Calculations on BP2Ru3Sc3 (space group P-62m) with r2SCAN meta-GGA yield a mean atomic volume of 14.1 A^3/atom.

Calculations on GeHf3O12Sr4 (space group P-1) with r2SCAN meta-GGA yield a mean atomic volume of 13.0 A^3/atom.

Calculations on Cd2STe2Zn (space group Cmc21) with r2SCAN+rVV10 yield a mean atomic volume of 28.7 A^3/atom.

With r2SCAN meta-GGA, we obtain for NZr6 (space group P-3m1) a mean atomic volume of 20.4 A^3/atom.

With r2SCAN meta-GGA, we obtain for As2CdO8Zr (space group C2/m) a mean atomic volume of 14.0 A^3/atom.

Calculations on MoS32Ti15 (space group R-3m) with r2SCANh yield a mean atomic volume of 19.7 A^3/atom.

With r2SCAN meta-GGA, we obtain for ClCu31Si4 (space group Pmm2) (no spin) a mean atomic volume of 11.8 A^3/atom.

With r2SCAN meta-GGA, we obtain for CaGa2Pt4 (space group I4/mmm) a mean atomic volume of 16.7 A^3/atom.

With r2SCAN meta-GGA, we obtain for BiCu5Y12 (space group Immm) a mean atomic volume of 26.3 A^3/atom.

Calculations on Ca4RhSn (space group C2/c) with r2SCAN+rVV10 yield a mean atomic volume of 29.5 A^3/atom.

Calculations on GaGe2LaO7 (space group P21/c) with r2SCAN meta-GGA yield a mean atomic volume of 12.8 A^3/atom.

Calculations on CaGe2O5 (space group Cmce) with r2SCAN+rVV10 yield a mean atomic volume of 10.8 A^3/atom. In experiments on CaGe2O5 (P1), the volume is 11.28 Å³/atom (diffraction).

With r2SCAN meta-GGA, we obtain for Li3NaO4Si (space group I4/m) a mean atomic volume of 10.0 A^3/atom. In the lab, Li3NaO4Si (I41/a) shows a volume of 10.20 Å³/atom (293 K, diffraction).

With r2SCAN+U, we obtain for Cu15Lu16MoO48 (space group P-1) a mean atomic volume of 10.9 A^3/atom.

Calculations on La6BiO12 (space group R-3) with r2SCAN meta-GGA yield a mean atomic volume of 16.6 A^3/atom.

With r2SCAN meta-GGA, we obtain for C2GaTi3 MAX phase a mean atomic volume of 12.5 A^3/atom.